At the DFT-PBEsol level, KLi2Au3P2 (potassium lithium gold phosphide) (R-3m, no. 166) shows a cell volume per atom of 20.5 Å³/atom.
At the DFT-PBEsol level, ZrWGe (zirconium tungsten germanide) (Pnma, no. 62) shows a cell volume per atom of 17.1 Å³/atom.
According to DFT (r2SCAN), Sc2AlP3 (C222) has a cell volume per atom of 24.2 Å³/atom.
At the HISS level, Ac1 As1 Li3 P1 (C2/m, no. 12) shows a cell volume per atom of 19.6 Å³/atom.
At the MACE-MPA-0 (machine-learned potential) level, Ba2Pt6AlP (R-3m) shows a cell volume per atom of 21.6 Å³/atom.
According to rVV10, F2 O2 U1 (R-3m, no. 166) has a cell volume per atom of 15.6 Å³/atom. Experimentally, F2 O2 U1 (R-3m) has a volume of 16.03 Å³/atom (diffraction).
At the PET-OMat-S (machine-learned potential) level, Ni2Zr3Ge4 (nickel zirconium germanide) (C2/m, no. 12) shows a cell volume per atom of 16.7 Å³/atom.
According to mBEEF, Li (Im-3m, no. 229) has a cell volume per atom of 19.5 Å³/atom. When it is measured, the volume is 21.05 Å³/atom (20 K, diffraction).
According to vdW-DF-cx, Br2 Cl2 Cs1 H2 Rb1 (C2, no. 5) has a cell volume per atom of 29.9 Å³/atom.
At the DFT-PBEsol level, the La-Y-Ni-Au compound La5YNi4Au4 (P-1, no. 2) shows a cell volume per atom of 22.5 Å³/atom.
At the GFN1-xTB (tight binding) level, Ag1 Br2 Cu2 I2 (Cmm2, no. 35) shows a cell volume per atom of 31.4 Å³/atom.
At the r²SCAN+D3(BJ) level, HfNiSb (Pmma) shows a cell volume per atom of 20.4 Å³/atom.
At the DFT-PBEsol level, C7 Ge1 (Cm, no. 8) shows a cell volume per atom of 7.1 Å³/atom.
According to PET-OMat-S (machine-learned potential), HfNb5B4 (hafnium niobium boride) (P4/m, no. 83) has a cell volume per atom of 13.1 Å³/atom.
At the DFT (r2SCAN) level, Pb4 Se3 Sn2 Te3 (C2/m, no. 12) shows a cell volume per atom of 31.3 Å³/atom.
At the DFT-PBEsol level, Au4 In4 Se1 Te7 (Cm, no. 8) shows a cell volume per atom of 32.5 Å³/atom.
According to DFT-PBEsol, the Ba-Mg-Cd compound Ba2MgCd (P4/mmm, no. 123) has a cell volume per atom of 37.2 Å³/atom.
According to DFT-PBEsol, the La-Pd-Al compound La2PdAl2 (C2/m, no. 12) has a cell volume per atom of 23.2 Å³/atom.
At the DFT-PBEsol level, BaCaTiSe4 (P21/m) shows a cell volume per atom of 28.0 Å³/atom.
At the hybrid DFT (HSE06) level, Mg4ZnCd3S8 (magnesium zinc cadmium sulfide) (P1, no. 1) shows a cell volume per atom of 23.3 Å³/atom.
According to MACE-MPA-0 (machine-learned potential), the Ag-Al compound Ag4Al3 (Immm, no. 71) has a cell volume per atom of 16.8 Å³/atom.
At the SevenNet-0 (machine-learned potential) level, TiO2-II (Pbcn) shows a cell volume per atom of 10.5 Å³/atom. In experiments on TiO2 (P42/mnm), the volume is 10.39 Å³/atom (300 K, diffraction).
At the DFT (r2SCAN) level, the Ti-Ru-Ni-Al compound Ti2Ru3Ni2Al3 (P4mm, no. 99) shows a cell volume per atom of 13.3 Å³/atom.
At the MACE-MPA-0+D3(BJ) (machine-learned potential) level, Mg2CdSe3 (magnesium cadmium selenide) (Cc, no. 9) shows a cell volume per atom of 26.9 Å³/atom.